{"compound": "Cs3PaSe8", "space_group": "#121", "method": "r2SCAN+rVV10", "V/N [Å^3/atom]": 35.5}
{"compound": "Co3Zn2", "space_group": "R-3m", "method": "DFT-r2SCAN", "n(Co 3d) per atom summed over filled states": 7.8, "E_F-referenced center of mass of the occupied Co 3d partial DOS [eV]": -2.66, "n(Zn 3d) per atom summed over filled states": 10, "E_F-referenced center of mass of the occupied Zn 3d partial DOS [eV]": -7.95}
{"compound": "Sc2RhIn", "space_group": "#123", "method": "DFT-r2SCAN", "density of states at the Fermi energy [per eV per atom]": 0.62}
{"compound": "Mg2Ni4C", "space_group": "#141", "method": "DFT-r2SCAN", "plasma frequency [eV]": 3.05, "root-mean-square Fermi velocity [×10⁵ m/s]": 2.76, "ρ_0 × λ [×10⁻¹⁶ Ω m²]": 16.4, "smallest principal plasma frequency [eV]": 1.54, "plasma frequency along the direction where it is highest [eV]": 3.58, "figure of merit ρλ along the optimal transport axis [×10⁻¹⁶ Ω m²]": 12.4}
{"compound": "CaBiMn2O6", "space_group": "#31", "method": "r2SCAN+U", "elastic stiffness constant C11 [GPa]": 240, "elastic stiffness constant C12 [GPa]": 135, "elastic stiffness constant C13 [GPa]": 171, "elastic stiffness constant C22 [GPa]": 249, "elastic stiffness constant C23 [GPa]": 114, "elastic stiffness constant C33 [GPa]": 248}
{"compound": "Cs2MnZrSe4", "space_group": "Fddd", "method": "r2SCAN+rVV10", "normalized first moment of the occupied Se 4p projected density of states about the VBM [eV]": -1.77}
{"compound": "FrScCr2O8", "space_group": "#147", "method": "r2SCAN+U", "V_zz(Cr) [×10²¹ V/m²]": -0.097, "electric field gradient asymmetry η at the chromium nucleus": 0.00, "Cr quadrupolar coupling magnitude [MHz]": 0.352, "maximum chromium nuclear quadrupole resonance (NQR) frequency [MHz]": 0.176}
{"compound": "cerium oxytelluride (Ce2O2Te)", "space_group": "#139", "lab value": "band gap = 2.1 eV (powder, diffuse reflectance)", "method": "DFT-HSE06", "calculated direct band gap [eV]": 2.70}